Calculated properties

Formula, Space group, System, Theory, Remark, Result, experiment
Sc2PtLi, Fm-3m, -, DFT-LDA, -, mean atomic volume 17 A^3/atom, -
CoAgCu2, Cmmm, -, MACE-MPA-0 (machine-learned potential), -, frequency of the lowest Γ-point optical mode (negative values denote imaginary frequencies) 66.64 cm-1, -
Ba3ZrTi2O9, Cmm2, under 2.5 GPa pressure, DFT (PBEsol), doubtful, harmonic average of the effective mass of holes over crystal directions 1.151 m₀, -
GaAlO3, R32, "+1.5% biaxial strain in the (0001) plane, other dimensions held", HSE06@PBE, -, computed electronic band gap 5.4 eV, "GaAlO3 (alloy, R-3c): band gap = 6.45 eV (film, XPS energy-loss onset)"
In4C2TeSe, R3m, -, DFT (PBEsol), -, mean atomic volume 23 A^3/atom, -
InGaSe2, I222, "+1.5% biaxial strain in (001), no Poisson relaxation", DFT (PBEsol), -, "strain energy 2.558 meV/atom; average in-plane normal stress (+ tensile, − compressive) 1.183 GPa", -
BaEu2Zr2S7, I4/mmm, -, PBE+U, -, mean atomic volume 26 A^3/atom, -
SnSrTi2O6, Amm2, -, r2SCAN meta-GGA, -, frequency of the lowest Γ-point optical mode (negative values denote imaginary frequencies) -66.85 cm-1, -
Sc2InGaN4, Cmmm, -, r²SCAN+rVV10, -, compression modulus 205 GPa, -
SnGeSi2O8, Imm2, -, SevenNet-l3i5 (machine-learned potential), -, frequency of the lowest Γ-point optical mode (negative values denote imaginary frequencies) -132.2 cm-1, -
YLuO3, R-3c, on the lattice of LaLuO3, HSE06+D3(BJ)-ATM, -, computed Eg (direct) 4.661 eV, -
Zr2CSn MAX phase, P6_3/mmc, +1.5% (0001) biaxial strain, DFT (PBEsol), -, "near-Fermi-level density of states (DOS, window half-width ≈ 0.2 eV) 0.380 states/eV per atom; strain energy 5.763 meV/atom; average in-plane normal stress (+ tensile, − compressive) 3.668 GPa", -
tantalum mononitride, P6_3/mmc, "-4.5% biaxial strain in (0001), no Poisson relaxation", r2SCAN meta-GGA, -, frequency of the lowest Γ-point optical mode (negative values denote imaginary frequencies) 162.5 cm-1, -
WPtS4, P2/m, under 0.5 GPa pressure, r²SCAN+rVV10, -, unit cell dimension a 5.381 Å; unit-cell parameter b 3.406 Å; unit-cell parameter c 6.184 Å; mass per unit volume 7.433 g cm⁻³; ⟨dNN⟩ 2.398 Å; minimum first-shell distance around W 2.382 Å, -
NiCu2Al3, Fmm2, -, PET-OMat-S (machine-learned potential), without LO-TO splitting, highest-frequency Γ mode without LO–TO splitting 373 cm-1, -
InAl3O6, R-3, -, DFT (PBEsol), -, mass per unit volume 5.065 g cm⁻³; ⟨dNN⟩ 1.900 Å; unit cell dimension a 4.963 Å; unit-cell parameter c 26.91 Å; mean distance d_avg of the 6 nearest atoms from the Al site 1.948 Å, -
GaAlN2, R-3m, -1% (0001) biaxial strain, GLLB-SC, -, computed Eg (direct) 4.943 eV, -
CrGa4, C2/m, +1% (001) biaxial strain, PET-OMat-S (machine-learned potential), doubtful: it relaxed to a cell whose proportions differ from the given one's by over 8%, "strain energy 1.566 meV/atom; average in-plane normal stress (+ tensile, − compressive) 1.585 GPa", -
La2MnAlO6, R-3, -, DFT (PBE), -, computed electronic band gap 0.0 eV, -
CoVO4, Cmmm, -, DFT (PBE), doubtful: it includes the strain energy of another functional's geometry, formation energy -1.7 eV per atom, -
EuAu2Sn, Fm-3m, -, MACE-MPA-0 (machine-learned potential), -, mean atomic volume 23 A^3/atom, -
ZrSnS2Se2, P3m1, -, rev-vdW-DF2, -, mean atomic volume 24 A^3/atom, -
Ti2TaNbSi8, Cm, -0.5% axial strain in the [001] direction, PET-MAD-S 1.6 (machine-learned potential), -, mean atomic volume 14 A^3/atom, -
VGeGa, Fdd2, -, DFT (PBEsol), -, mass per unit volume 7.477 g cm⁻³; ⟨dNN⟩ 2.541 Å; unit cell dimension a 4.867 Å; unit-cell parameter b 8.545 Å; unit-cell parameter c 8.258 Å; mean distance d_avg of the 10 nearest atoms from the Ga site 2.694 Å, -
InScN2, P-4m2, -1% (001) biaxial strain, PBE0, -, computed electronic band gap 3.0 eV, -
Cd3ZnSe2Te2, P3m1, -, DFT (PBEsol), -, formation energy -0.4 eV per atom, -
BaCaF4, P4/mmm, +3% (001) biaxial strain, DFT (PBE), doubtful, harmonic average of the effective mass of holes over crystal directions 2.643 m₀, -
Ta2N, P63/mmc, on the lattice of Re2N, RPBE, -, "near-Fermi-level density of states (DOS, window half-width ≈ 0.2 eV) 0.434 states/eV per atom", -
hcp iron, -, -, DFT (PBE), -, mean atomic volume 10 A^3/atom, "Fe (Im-3m): volume = 11.77 Å³/atom (300 K, diffraction)"
Sc2InAlN4, C2/m, -, PET-OMat-S (machine-learned potential), without LO-TO splitting, highest-frequency Γ mode without LO–TO splitting 632 cm-1, -
cubic titania, Fm-3m, -, rSCAN, -, formation energy -3.0 eV per atom, "TiO2 (phase not stated): formation enthalpy = -939.7 kJ/mol, or -3.246 eV/atom (298.15 K)"
WSeTe, P-3m1, -1% (0001) biaxial strain, SevenNet-0+D3(BJ) (machine-learned potential), -, mean atomic volume 22 A^3/atom, -